DFT results

With GGA-PBEsol, we obtain for CoNi (P4/mmm) a density of states within about 0.2 eV of the Fermi level of 1.167 states/eV per atom, a spin polarisation near the Fermi level of -72.98 % and a largest spin moment on one atom of 1.734 μB. As measured, CoNi (alloy, Fm-3m) has an ordered moment of 1.8 μB (for Co, neutron diffuse scattering).